DFT results

Y2ScInN4 [No. 119] | PBE | volume 13.6 Å³ per atom
CaF2 [Pnma] | rev-vdW-DF2 | volume 12.3 Å³ per atom [measured: CaF2 (Fm-3m): volume = 13.50 Å³/atom (100 K, diffraction)]
IrAl2 [Fm-3m] | PET-OMat-S (machine-learned potential) | volume 17.1 Å³ per atom
L12 Ag3In, +1.6% biaxial strain in the (111) plane | PBE | volume 19.2 Å³ per atom [measured: unstrained Ag3In (Pm-3m): volume = 17.79 Å³/atom (diffraction)]